DFT results

According to MACE-MPA-0 (machine-learned potential), MgCdZn₂O₄ (space group Cm, no. 8) has an energy of formation of -1.74 eV per atom.
At the PET-OMAD-S (machine-learned potential) level, Hf₂Zr₂CN₃ (space group R3m, no. 160) shows an energy of formation of -1.75 eV per atom.
At the LDA level, zinc metagermanate (ZnGeO₃) (space group C2/m, no. 12) shows an energy of formation of -1.85 eV per atom.
At the rev-vdW-DF2 level, VCo₃ (space group I4/mmm, no. 139) (remark: doubtful: it includes the strain energy of another functional's geometry) shows an energy of formation of -0.15 eV per atom.
According to GGA-PBEsol, Na₃LiNb₄N₈ (space group R3̄m, no. 166) has an energy of formation of -0.95 eV per atom.
According to GGA-PBE, NaLiY₂Se₄ (space group C2/m, no. 12) (remark: doubtful: it includes the strain energy of another functional's geometry) has an energy of formation of -1.72 eV per atom.
At the GGA-PBE level, Na₄Li₂CdCl₈ (space group I4/mmm, no. 139) shows an energy of formation of -1.69 eV per atom.
At the PET-OMAD-S (machine-learned potential) level, zirconium triselenide (ZrSe₃) (space group P2₁/m, no. 11) (remark: doubtful: it includes the strain energy of another functional's geometry) shows an energy of formation of -1.09 eV per atom.
At the GGA-PBE level, a nanosheet of In₂Ga₂TeSe₃ (remark: doubtful: it includes the strain energy of another functional's geometry) shows an energy of formation of -0.46 eV per atom.
At the GGA-PBEsol level, SrCaRu₂O₆ (space group I4̄2m, no. 121) shows an energy of formation of -1.86 eV per atom.
At the GGA-PBE level, a sheet of BiSb3Te6 (remark: doubtful: it includes the strain energy of another functional's geometry) shows an energy of formation of -0.13 eV per atom.
According to PET-OMAD-S (machine-learned potential), In3GaPSb3 (space group Pmm2) has an energy of formation of -0.10 eV per atom.
At the MACE-MPA-0 (machine-learned potential) level, rock-salt thorium mononitride (space group Fm3̄m, no. 225) shows an energy of formation of -1.63 eV per atom. Measurements on it find a formation enthalpy of -391.2 kJ/mol, or -2.027 eV/atom (298.15 K, National Bureau of Standards selected value).
At the AM05 level, TiNbAl₆ (space group Cmmm, no. 65) (remark: doubtful: it includes the strain energy of another functional's geometry) shows an energy of formation of -0.42 eV per atom.
According to PBEsol+D3, antifluorite lithium selenide has an energy of formation of -1.33 eV per atom. When Li2Se (Fm-3m) is measured, the formation enthalpy is -425.9 kJ/mol, or -1.471 eV/atom (298.15 K, bomb calorimetry).
At the GGA-PBE level, Li₃Ga₂ (space group R3̄m, no. 166) (remark: doubtful: it includes the strain energy of another functional's geometry) shows an energy of formation of -0.33 eV per atom.
At the PBEsol+D3(BJ) level, 2H-silicon carbide (remark: doubtful: it includes the strain energy of another functional's geometry) shows an energy of formation of -0.30 eV per atom. Experiment gives SiC (β, cubic, F-43m) a formation enthalpy of -65.3 kJ/mol, or -0.338 eV/atom (298 K).
According to PBE+D3(BJ), HfZrVTe₆ (space group Cm, no. 8) has an energy of formation of -0.64 eV per atom.
At the GGA-PBE level, Co₃Au (space group Pm3̄m, no. 221) (remark: doubtful: it includes the strain energy of another functional's geometry) shows an energy of formation of 0.19 eV per atom.
According to PET-OMat-S (machine-learned potential), Ru₂Rh₃Co₃ (space group P3m1, no. 156) has an energy of formation of 0.07 eV per atom.
At the r²SCAN level, ordered InP₀.₄Sb₀.₆ (space group Imm2, no. 44) shows an energy of formation of -0.26 eV per atom.
At the PET-OMat-S (machine-learned potential) level, Sn₃PbSeS₃ (space group P4/mmm, no. 123) shows an energy of formation of -0.44 eV per atom.
According to GGA-PBEsol, CoPtAl₂ (space group Pmc2₁, no. 26) has an energy of formation of -0.61 eV per atom.
At the GGA-PBEsol level, Zn₃PbSn₂As₅P (space group I2₁2₁2₁, no. 24) (remark: doubtful: it includes the strain energy of another functional's geometry) shows an energy of formation of -0.05 eV per atom.
At the rVV10 level, Sn₂Ge₆TeSSe₆ (space group Cm, no. 8) shows an energy of formation of -0.29 eV per atom.
According to GGA-PBEsol, Cu₂GaAlO₄ (space group P3̄m1, no. 164) has an energy of formation of -1.77 eV per atom.
At the LDA level, FeNiB (space group Ima2, no. 46) (remark: doubtful: it includes the strain energy of another functional's geometry) shows an energy of formation of -0.31 eV per atom.
According to vdW-DF-C09, Ca₂TiGeN₄ (space group I4̄, no. 82) has an energy of formation of -1.38 eV per atom.
At the LDA level, MgZnGe₂O₆ (space group C2/c, no. 15) (remark: doubtful: it includes the strain energy of another functional's geometry) shows an energy of formation of -2.13 eV per atom.
According to PET-MAD-S 1.6 (machine-learned potential), RePtS₂Te₂ (space group Imm2, no. 44) has an energy of formation of -0.35 eV per atom.
According to PET-OMat-S (machine-learned potential), Sc₂SeTe₂ (space group P6̄m2, no. 187) has an energy of formation of -1.20 eV per atom.
According to LDA, PdAl2 (space group Fm-3m) (remark: doubtful: it includes the strain energy of another functional's geometry) has an energy of formation of -0.64 eV per atom.